DFT results

In experiments on BiFO (P4/nmm), the volume is 14.66 Å³/atom (diffraction). We ran SevenNet-l3i5+D3(BJ) (machine-learned potential) on BiFO [#156] and found that its cell volume per atom is 17.4 Å^3/atom.

When Pd3Pt3Si8 [#10] is calculated with r²SCAN, the theoretical density is 8.444 g/cm3, the average nearest-neighbor distance ⟨d_NN⟩ is 2.467 angstrom, the a-axis length is 6.659 angstrom, the b-axis length is 3.818 angstrom, the cell parameter along the c axis is 9.012 angstrom and the interaxial angle β in the conventional cell is 104.3 °.